Simulation summary

Crystal & Space group & Case & Method & Remark & Work function φ [eV] & experiment \\
\hline
LuPd3 & Pm-3m & (111) surface, 4.6 Å film & rev-vdW-DF2 & - & 4.43 & - \\
Mo$_2$W & I4/mmm & (1 1 0) surface plane, 11.1 Å thick layer & PBEsol & - & 4.67 & - \\
CaGa$_2$ & P6$_3$/mmc & (10$\bar{1}$0) surface plane, 11.5 Å thick layer & r²SCAN & doubtful: the cells may differ in a second way, such as a distortion that only some of them made, so their differences needn't come from the stated change & 4.31 & - \\
rock-salt CdS & Fm-3m & (110) surface, 9.5 Å film & LDA & - & 4.94 & CdS (P63mc): work function = 5.01 eV \\
Pt$_3$W & I4/mmm & (1 0 0) surface plane, 3.9 Å thick layer & r²SCAN & - & 5.58 & - \\
WNb & - & (100) film, about 10 Å thick, with Ta for the outermost Nb & optB88-vdW & - & 4.30 & - \\
bcc Fe & Im-3m & (111) surface, 10.6 Å film & PBE & - & 3.90 & work function = 4.81 eV (bcc, single crystal, (111) face, photoemission) \\
CoFeNi & I4mm & (1 0 0) surface plane, 3.7 Å thick layer & PBEsol & - & 4.44 & - \\
GeMoSi & I4mm & (1 1 0) surface plane, 11.5 Å thick layer & rSCAN & - & 4.23 & - \\
C54 TiSi2 & Fddd & (010) surface, 4.1 Å film & PBEsol & - & 4.45 & TiSi2 (Fddd): work function = 3.95 eV \\
LaCuSb2 & P4/nmm & (100) surface, 4.3 Å film & PBE+D3 & - & 4.07 & - \\
NbO$_4$Ru & Cmmm & (1 0 0) surface plane, 6.5 Å thick layer & PBEsol & - & 5.06 & - \\
HfSeTe & P3m1 & sheet, 2 layers & MS2 & - & 4.96 & - \\
BFe & Pnma & (0 0 1) surface plane, 4.0 Å thick layer & PBEsol & - & 4.87 & BFe (Pnma): work function = 3.6 eV \\
hexagonal close-packed Ag & - & (0001) surface plane, 18.8 Å thick layer & PBEsol & - & 4.63 & Ag (Fm-3m): work function = 4.52 eV \\
ordered Sn$_{0.5}$Ge$_{0.5}$Sb$_2$Te$_4$ & Cm & ultrathin sheet, 2-layer & LDA & doubtful & 5.22 & - \\
anti-Ruddlesden-Popper Ca$_4$OP$_2$ & - & (1 0 0) surface plane, 6.8 Å thick layer & PBE & - & 3.14 & - \\
AlSc$_2$ & - & film with its surfaces parallel to the (10$\bar{1}$0) planes, ~13 Å thick, outermost Sc replaced by Zr & PBE & - & 4.01 & - \\
fluorite-type CoSi2 & Fm-3m & (111) surface, 6.1 Å film & PBE & - & 5.02 & CoSi2 (Fm-3m): work function = 4.77 eV (photoemission in ultrahigh vacuum) \\
C$_2$CrTi & R$\bar{3}$m & (11$\bar{2}$0) surface plane, 7.3 Å thick layer & RPBE & - & 4.00 & - \\
Br$_2$CoCrS$_2$ & - & neutral Br antisite on the S site (site 2 of 2) in a sheet, 36-atom simulation cell & PBEsol & doubtful & 5.43 & - \\
Al$_3$Ti & - & film with its surfaces parallel to the (100) planes, with a thickness of about 10 Å & PBE & - & 4.33 & - \\
CN$_3$Ta$_2$W$_2$ & P3m1 & (11$\bar{2}$0) surface plane, 4.4 Å thick layer & PBEsol & - & 4.32 & - \\
Mn2NiZn & P4/mmm & (110) surface, 8.3 Å film & PBE & - & 4.40 & - \\
rock salt NZr & Fm$\bar{3}$m & (0 0 1) surface plane, 9.1 Å thick layer & r²SCAN+rVV10 & - & 2.04 & NZr (Fm-3m): work function = 3.9 eV \\
rutile O$_2$V & - & (1 0 0) surface plane, 4.6 Å thick layer & PBE & - & 5.48 & O2V (P21/c): work function = 4.81 eV \\
O$_4$TiW & I$\bar{4}$m2 & (1 0 0) surface plane, 3.9 Å thick layer & PBEsol+U & - & 4.02 & - \\
IrO2 & P42/mnm & (110) surface, 6.3 Å film & r²SCAN+D3(BJ) & - & 5.99 & - \\
ordered TaAs$_{0.5}$P$_{0.5}$ & P$\bar{6}$m2 & (11$\bar{2}$0) surface plane, 6.6 Å thick layer & PBEsol & - & 4.48 & - \\
AgLi & - & film with its surfaces parallel to the (110) planes, ~11 Å thick, outermost Li replaced by Mn & PBE & - & 4.15 & - \\
FeB-type TiSi & Pnma & (100) surface, 13.1 Å film & r²SCAN & - & 2.88 & - \\
HfSe$_2$TaTe$_2$ & Pm & ultrathin sheet, 1L & LDA & doubtful & 4.69 & - \\